Ru-Ti-Al compound RuTi4Al5 (space group No. 123); LDA (remark: doubtful: it includes the strain energy of another functional's geometry); formation energy -0.44 eV atom⁻¹
Ba2GeO4 (space group P21/c), on the lattice of Sr2GeO4; SCAN; computed energy band gap 5.46 eV
magnesium manganese sulfide (Mg5MnS6) (space group No. 12); PBEsol; cell volume per atom 17.3 Å³ per atom
zincblende cobalt mononitride; PBEsol (remark: doubtful: two programs disagree under PBEsol); 589 nm refractive index 2.394; k at 193 nm 1.631
SnPd2Te3Se3 (space group P3m1); r²SCAN-L (remark: doubtful: it includes the strain energy of another functional's geometry); formation energy -0.25 eV atom⁻¹
barium zinc oxide (space group No. 152), +1% uniaxial strain along [0001]; HSE06; cell volume per atom 16.9 Å³ per atom; vs measured: unstrained BaZnO2 (P3121): volume = 16.84 Å³/atom (diffraction)
β-acetonitrile (methyl cyanide); PBEsol+D3(BJ); computed energy band gap 5.88 eV
tin hafnium zirconium sulfide (Sn4HfZr3S12) (space group No. 6); MACE-MPA-0 (machine-learned potential); formation energy -1.12 eV atom⁻¹
lead zinc telluride (Pb3ZnTe4) (space group No. 166); PBEsol; lowest ω_opt(Γ) (< 0 if imaginary) 26.28 1/cm
Fe-Co-Pt compound Fe2Co7Pt3 (space group No. 8), -3% biaxial strain in the (001) plane; vdW-DF2; computed energy band gap 0.00 eV
Ru-Ni-Al compound RuNi3Al4 (space group No. 123); rVV10; lowest ω_opt(Γ) (< 0 if imaginary) 152.2 1/cm
cesium potassium uranium bromide (CsKUBr6) (space group No. 216), +1% biaxial strain in the (111) plane; PBEsol (remark: doubtful); N(E) within ~0.2 eV of EF 1.110 states/eV per atom; degree of spin polarisation around EF 100 %
aluminum indium nitride (Al9In3N2) (space group No. 164); WC; N(E) within ~0.4 eV of EF 0.345 states/eV per atom
C6HF2N3O6 (space group No. 5), at 1.5 GPa; DD-RSH-CAM; computed direct gap Eg,dir 6.362 eV
yttrium diselenide (space group No. 136); PBEsol; formation energy -1.21 eV atom⁻¹
La-Ga compound LaGa2 (space group No. 227); r2SCAN; N(E) within ~0.2 eV of EF 0.516 states/eV per atom; G_Hill 42.32 GPa; polycrystalline Young's modulus (Hill) 105.9 GPa; stiffness matrix element C11 142.1 GPa; stiffness matrix element C12 35.28 GPa; stiffness matrix element C44 36.20 GPa